First-principles data

Cs2Sn2Cl3Br3 [#99], +0.8% biaxial strain in the (110) plane by HSE06@PBE → computed band-gap energy 1.22 eV; vs observed: unstrained CsSnCl1.5Br1.5 (alloy, Pm-3m): band gap = 2.26 eV (diffuse reflectance)
Au4MgGe [P-6m2] by PW91 → formation energy per atom -0.20 eV atom⁻¹
CdZnSc4O8 [#216] by SevenNet-l3i5 (machine-learned potential) (remark: without LO-TO splitting) → highest Γ-point phonon frequency 603 1/cm
Ba2CrReO6 [#225] by LDA (VWN) (remark: doubtful) → electronic density of states near the Fermi level (within about 0.2 eV) 0.286 states/eV per atom, spin polarization ratio near the Fermi energy -92.35 %, highest spin magnetic moment among all atomic sites 2.047 μ_B
InVO3 [#155] by CHGNet 0.3.0 (machine-learned potential) → volume per atom 12.0 Å^3/atom
BaCuSb [#194], at 1 GPa by WC → electronic density of states near the Fermi level (within about 0.2 eV) 0.138 states/eV per atom
Ni3PdGe4 [Pm], +4.5% shear strain between [001] and [010] by GGA-PBEsol → average nearest-neighbour interatomic distance 2.359 Å, minimum distance from Ge to its nearest neighbors 2.301 Å, longest center-to-vertex distance in the Ge coordination polyhedron 2.869 Å
ScAl3N4 [#221] by PW91 → lowest zone-center optical phonon frequency (negative if imaginary) 248.9 1/cm, direction-averaged optical dielectric constant 6.579, mean long-wavelength refractive index 2.565, birefringence (n_e − n_o) 0.000
magnesium metasilicate [#12], +4.5% biaxial strain in the (001) plane by rigid-ion Morse (force field) → E_strain 34.19 meV/atom, average in-plane normal stress (+ tensile, − compressive) 10.82 GPa
Mg2HfSiO6 [#146] by r²SCAN → computed band-gap energy 5.52 eV
RuGe [#221], on the lattice of RuSi by GGA-PBE → isotropic shear modulus μ (Hill approximation) 118.7 GPa, Young's modulus (Voigt–Reuss–Hill average) 318.6 GPa, single-crystal elastic constant C11 572.1 GPa, single-crystal elastic constant C12 218.5 GPa, single-crystal elastic constant C44 90.43 GPa, ν_VRH 0.342
C3Si [P3m1], +2.4% shear strain between [0001] and [1-100] by r²SCAN → computed minimum direct band gap 3.462 eV
Hf3TiO8 [P-4m2], on the lattice of Hf3ZrO8 by LDA → computed band-gap energy 2.15 eV
calcium iodide [#58], +1.6% uniaxial strain along [010] by r²SCAN → lowest zone-center optical phonon frequency (negative if imaginary) 32.09 1/cm, direction-averaged optical dielectric constant 3.547, mean long-wavelength refractive index 1.883; vs observed: unstrained CaI2 (P-3m1): refractive index = 1.8 (at 410 nm)
OsPAs [#31] by HSE06@PBE → computed band-gap energy 1.32 eV
ScNi5 [P6/mmm], -0.8% uniaxial strain along [0001] by GGA-PBE → average strain perpendicular to the loading direction 0.203 %
MgZn3S4 [#156], -1.5% biaxial strain in the (0001) plane by r²SCAN+D3(BJ) → lowest zone-center optical phonon frequency (negative if imaginary) 51.24 1/cm
SnSiO4 [C2] by GGA-PBE → average distance from the Sn site to its 4 nearest neighbors 1.963 Å
InGaAl2Sb4 [#156], P3m1 order with 10% unlike pairs by MACE-MPA-0 (machine-learned potential) → volume per atom 31.4 Å^3/atom
KSn3P3 [#62] by GGA-PBE → computed band-gap energy 1.07 eV
AgIn [P4/mmm], +1.2% biaxial strain in the (001) plane by LDA → electronic density of states near the Fermi level (within about 0.2 eV) 0.341 states/eV per atom, average band velocity magnitude at E_F 11.66 10⁵ m/s, E_strain 2.202 meV/atom, average in-plane normal stress (+ tensile, − compressive) 1.511 GPa
InAl5N3As3 [#156], at 2 GPa by LDA → electronic density of states near the Fermi level (within about 0.4 eV) 0.206 states/eV per atom
NaMnAs [#129] by GGA-PBEsol → volume per atom 19.0 Å^3/atom; vs observed: volume = 20.87 Å³/atom (diffraction)
NbWS3Se [P3m1], +2% uniaxial strain along [11-20], other dimensions held by PBE+D3(BJ) → electronic density of states near the Fermi level (within about 0.2 eV) 0.459 states/eV per atom, E_strain 4.434 meV/atom, uniaxial stress (+ tensile, − compressive) 3.692 GPa
GST [#8] by r²SCAN → lattice constant a 13.60 Å, b-axis lattice constant 6.084 Å, lattice parameter c 9.591 Å, ρ 5.954 g/cc, average nearest-neighbour interatomic distance 2.817 Å, β (conventional cell) 133.8 °; vs observed: Ge2Sb2Te5 (phase not stated): density = 6.15 g/cm³ (approximate)
W3Ru3P2 [#6] by PET-OMat-S (machine-learned potential) → volume per atom 14.6 Å^3/atom
tetragonal BTO by WC → volume per atom 12.8 Å^3/atom; vs observed: volume = 12.85 Å³/atom (diffraction)
wurtzite cadmium telluride [#186], +0.5% biaxial strain in the (0001) plane by GGA-PBEsol → E_strain 0.259 meV/atom, average in-plane normal stress (+ tensile, − compressive) 0.362 GPa
ZnGeSi2N4 [#82] by GGA-PBE → volume per atom 11.5 Å^3/atom
NiSbS3 [#12] by rev-vdW-DF2 → electronic density of states near the Fermi level (within about 0.2 eV) 0.463 states/eV per atom
CsCl-type ruthenium monosilicide, at 3 GPa by GGA-PBE → lattice constant a 2.928 Å, ρ 8.542 g/cc, average nearest-neighbour interatomic distance 2.536 Å, minimum distance from Si to its nearest neighbors 2.536 Å, longest center-to-vertex distance in the Si coordination polyhedron 2.536 Å, ΔV/V_0 -1.150 %; vs observed: RuSi (α, CsCl type, Pm-3m) at ambient pressure: a = 2.9 Å; RuSi (β, B2, Pm-3m) at ambient pressure: density = 8.5 g/cm³
MgCdSe2 [#156], +0.75% biaxial strain in the (11-20) plane by GGA-PBE → volume per atom 28.4 Å^3/atom